Computed values

compound & space group & case & lab value & functional & remark & result \\
\hline
trigonal Hf$_3$S$_5$Te & P3m1 & +4.5% [11$\bar{2}$0]/[0001] shear strain & - & r²SCAN+rVV10 & - & density of electronic states g(E) within roughly 0.2 eV on either side of the Fermi level 0.188 states/eV per atom \\
FeRhPdMn & I-4m2 & at 9 GPa & - & r²SCAN-L & - & magnetic moment 0.05 μB/atom \\
monoclinic Mg$_2$Pt$_2$Ga$_3$ & C2/m & - & - & PET-OMat-S (machine-learned potential) & - & average volume per atom 17.6 Å³/atom \\
HfTaFe4 & P-3m1 & - & - & PBEsol & doubtful & average volume per atom 12.9 Å³/atom \\
K3Rb3H4Cl2 & C2 & - & - & PBEsol+D3(BJ) & - & effective mass of electrons 0.62 m_e \\
hexagonal V$_2$InN & P6$_3$/mmc & using the Ti$_2$InN cell parameters & - & PBEsol & - & density of electronic states g(E) within roughly 0.2 eV on either side of the Fermi level 0.922 states/eV per atom \\
trigonal In$_2$AlAs$_2$Sb & P$\bar{3}$m1 & (0001) biaxial strain, ε = -1% & - & LDA & - & density of electronic states g(E) within roughly 0.2 eV on either side of the Fermi level 0.464 states/eV per atom \\
rhombohedral In$_2$AlB$_2$N$_5$ & R3m & - & - & r2SCAN & - & computed smallest direct gap 0.971 eV \\
cubic SrTiF$_6$ & Fm$\bar{3}$m & - & - & PBEsol & - & average volume per atom 19.5 Å³/atom \\
orthorhombic CsAgO$_2$ & Pmmm & - & - & HSE12 & doubtful & harmonic mean of the directional hole effective masses 1.933 m_e \\
MoFeIr2 & P4/mmm & - & - & HSE06 & - & average volume per atom 13.3 Å³/atom \\
A15 Cr$_3$Pt & Pm$\bar{3}$n & - & - & HSE06 & doubtful: a missing or small moment may come from starting with too little spin, or none & ΔH$_f$ 0.93 eV per atom \\
tetragonal VO$_2$ & I4$_1$/amd & - & - & optB86b-vdW & - & density of electronic states g(E) within roughly 0.2 eV on either side of the Fermi level 0.590 states/eV per atom; spin polarization near the Fermi level 96.17 %; largest local spin magnetic moment μ$_{spin}$ 1.053 μ_B \\
tetragonal K$_2$CdTiO$_4$ & I$\bar{4}$ & - & - & PBEsol & - & Hill-averaged shear modulus G$_H$ 12.53 GPa; Young's modulus E in the Hill approximation 34.31 GPa; elastic modulus C$_{11}$ 98.61 GPa; elastic modulus C$_{12}$ 36.03 GPa; elastic modulus C$_{13}$ 46.39 GPa \\
U2RuGa8 & P4/mmm & +0.8% uniaxial strain along [001] & - & LDA & not the ground state; doubtful & magnetic moment 0.20 μB/atom \\
BaCuZn3 & Pm-3m & on the lattice of BaPtZn3 & - & rev-vdW-DF2 & - & computed E$_{gap}$ 0.00 eV \\
rhombohedral Bi$_3$S$_4$ & R$\bar{3}$m & (0001) biaxial strain, ε = -0.8% & - & HISS & - & density of electronic states g(E) within roughly 0.2 eV on either side of the Fermi level 0.292 states/eV per atom \\
ordered Hf$_{0.5}$Ti$_{0.5}$CoGe$_{2}$ & P4mm & - & - & PBEsol & - & K$_0$ 143 GPa \\
cubic Ti$_2$MnFe & Pm$\bar{3}$m & - & - & HISS & - & density of electronic states g(E) within roughly 0.4 eV on either side of the Fermi level 0.193 states/eV per atom; spin polarization near the Fermi level -18.34 %; largest local spin magnetic moment μ$_{spin}$ 3.682 μ_B \\
monoclinic C$_{14}$H$_{18}$Ag$_2$Cl$_4$N$_2$ & C2/m & - & - & HSE06+D3 & - & average volume per atom 11.5 Å³/atom \\
monoclinic La$_4$As$_2$SSe$_2$ & C2/m & - & - & TASK & - & computed E$_{gap}$ 0.00 eV \\
tetragonal Y$_2$BiO$_2$ & I4/mmm & +3.6% strain along [100], no Poisson relaxation & - & HSE06 & - & density of electronic states g(E) within roughly 0.2 eV on either side of the Fermi level 0.111 states/eV per atom \\
trigonal HgB$_2$C$_8$N$_8$ & P$\bar{3}$m1 & - & - & r²SCAN+rVV10 & doubtful & harmonic mean of the directional hole effective masses 3.714 m_e \\
tetragonal MgF$_2$ & - & (110) biaxial strain, ε = +1% & unstrained MgF2 (P42/mnm): volume = 10.88 Å³/atom (diffraction) & TM & - & average volume per atom 10.9 Å³/atom \\
tetragonal Ac$_2$HfN$_2$O$_2$ & I4/mmm & - & - & PBEsol & - & average volume per atom 16.2 Å³/atom \\
triclinic C$_{18}$H$_{12}$N$_2$S$_2$ & P$\bar{1}$ & under 4 GPa pressure & - & r²SCAN+D3(BJ) & doubtful: the cell's symmetry or starting geometry may have kept it from a lower structure & unit-cell parameter a 3.335 angstrom; lattice constant b 7.337 angstrom; unit cell dimension c 12.37 angstrom; crystal density 1.792 g cm⁻³; minimum first-shell distance around S 1.663 angstrom; d$_{max}$ from S to its first coordination shell 1.663 angstrom \\
BaSrGa6AlIn & Imm2 & +2% biaxial strain in the (010) plane, other dimensions held & - & PBEsol & doubtful & density of electronic states g(E) within roughly 0.4 eV on either side of the Fermi level 0.310 states/eV per atom; strain energy per atom 6.193 meV atom⁻¹ \\
rhombohedral Al$_6$N$_5$As & R3 & - & - & SevenNet-l3i5 (machine-learned potential) & - & Hill-averaged shear modulus G$_H$ 77.56 GPa; Young's modulus E in the Hill approximation 200.1 GPa; elastic modulus C$_{11}$ 273.9 GPa; elastic modulus C$_{12}$ 122.1 GPa; elastic modulus C$_{13}$ 90.91 GPa; elastic modulus C$_{33}$ 275.9 GPa \\
Ga4Al2As3Sb3 & P3m1 & - & - & SG4 & - & ΔH$_f$ -0.14 eV per atom \\
monoclinic LaY$_5$Sb$_6$ & C2/m & +1.5% [100]/[010] shear strain & - & r2SCAN & - & average nearest-neighbor distance ⟨d$_{NN}$⟩ 3.098 angstrom; minimum first-shell distance around Sb 3.078 angstrom; d$_{max}$ from Sb to its first coordination shell 3.216 angstrom \\
trigonal HfSnO$_4$ & P$\bar{3}$m1 & - & - & rev-vdW-DF2 & - & harmonic mean of the directional hole effective masses 3.226 m_e \\
monoclinic CoAl$_2$Si$_2$ & C2/m & - & - & HSE06 & doubtful: it includes the strain energy of another functional's geometry & ΔH$_f$ -0.19 eV per atom \\